crystal, symmetry, system, theory, theoretical E_gap [eV], expt.
Zr2Se2S, C2/m, -, r2SCAN+rVV10, 0.0, -
Ag3Te2, P-421m, -, HSE, 0.0, -
CuIn3Se5, P1, -, r²SCAN, 0.6, CuIn3Se5 (phase not stated): band gap 1.21 eV (298 K)
TaVC, P3m1, -, r²SCAN, 0.0, -
Mg6Se5S, C2/m, -, TASK, 4.1, -
TlAs3O8, P-3, -, HSE, 3.9, -
Cd2ZnSe2S, Imm2, -, HSE, 1.7, -
B-type yttrium(III) oxide, -, -, PBE0, 6.4, "Y2O3 (bixbyite, Ia-3): band gap 5.5 eV"
Ti4V3, R-3m, -, r²SCAN, 0.0, -
SrSi2O5, C2/c, -, G0W0 with spin-orbit coupling, 7.9, -
Ba5In2Sb6, Pbam, -, HSE, 0.5, -
MgAl2Te4, I-4, start: r²SCAN, GW (G₀W₀@r2SCAN), 3.5, -